First-principles data

We ran B3LYP on sanmartinite (zinc tungstate) and found that its Debye temperature T_D is 322 K.
We ran PBE+D3 on defect chalcopyrite ZnGa2Se4 (I-4) and found that its mean atomic volume is 23.7 Å3/atom.
When YAu3 (Pmmn) is calculated with SCAN, the mean atomic volume is 19.4 Å3/atom.
Measurements on OsSi (P213) find a volume of 13.22 Å³/atom (diffraction). We ran AM05 on FeSi-type osmium monosilicide and found that its mean atomic volume is 13.2 Å3/atom.
As measured, Rb3Sb2Br9 (P-3m1) has an optical gap of 2.48 eV (at an unstated temperature). When Rb3Sb2Br9 (P-3m1) is calculated with r2SCAN+D3, the calculated minimum direct band gap is 2.01 eV.
In experiments on Mo2N (I41/amd), the formation enthalpy is -81.9 kJ/mol (at 298 K, by combustion calorimetry). When Mo2N (I41/amd) is calculated with MS2, the formation energy is -0.28 eV/atom.
Measurements on PtAs2 (Pa-3) find a band gap of 0.8 eV (thermal gap). We ran CAM-B3LYP on PtAs2 (Pa-3) (on the r2SCAN structure) and found that its calculated energy gap is 2.65 eV.
As measured, WSe2 (P63/mmc) has a highest zone-centre phonon of 310 cm⁻¹ (resonant Raman scattering). When 2H-tungsten diselenide is calculated with PBE+U (remark: without LO-TO splitting), the highest Γ-point phonon frequency is 300 1/cm.
When CsLu7S11 (Cmce) is measured, a = 15.228, b = 13.357, c = 18.777 Å (293 K, diffraction, on the paper's own axes). We ran r²SCAN on CsLu7S11 (Cmce) and found that its a-axis length is 15.274 Å, its unit-cell parameter b is 13.357 Å and its c lattice constant is 18.795 Å.
When Sr2AlNbO6 (Fm-3m) is calculated with GGA-PBE, the formation energy is -2.99 eV/atom.
In experiments on NaYbS2 (R-3m), the band gap is 2.7 eV (optical absorption). When NaYbS2 (R-3m) is calculated with revPBE, the calculated energy gap is 0.00 eV.
When Pt2B (P6_3/mmc) is calculated with r2SCAN+D4, the a-axis length is 2.918 Å and the c lattice constant is 10.309 Å.